1. hexagonal NbSi2(0001) slab, 4.4 Å film: PBE DOS near EF (about ±0.2 eV) 0.562 states/eV per atom
2. B2 AgMg(110) slab (Pm-3m, cubic), 7.0 Å film: LDA (remark: doubtful: it includes the strain energy of another functional's geometry) surface energy per unit area 1.06 J m-2
3. hieratite (K2SiF6): PBE+D3(BJ) calculated band gap 7.57 eV; vs experiment: optical gap 9.6 eV (powder, 7.3 K, exciton peak in synchrotron VUV luminescence excitation spectrum)
4. Mn2Cu2AsSb (P4mm, tetragonal), neutral missing Cu atom, 24-atom cell, from the pure elements: MACE-MPA-0 (machine-learned potential) (remark: not the ground state) formation energy -0.26 eV
5. Ge3Si (P-1), neutral Si-on-Ge antisite (next to 2 Ge and 2 Si), 32-atom cell, Si-rich: PET-OMAD-S (machine-learned potential) formation energy 0.03 eV
6. KCl(110) slab, 11.3 Å film: HSE06 electron affinity (EA) 1.25 eV; vs experiment: KCl (Fm-3m): electron affinity 0.6 eV (published photoelectric threshold minus luminescence-excitation gap)
7. BiIn (P6_3/mmc, hexagonal): LDA DOS near EF (about ±0.2 eV) 0.601 states/eV per atom
8. GeScSbSe4 (R3m, rhombohedral), 2D form, 1 layer: vdW-DF-cx calculated band gap 0.00 eV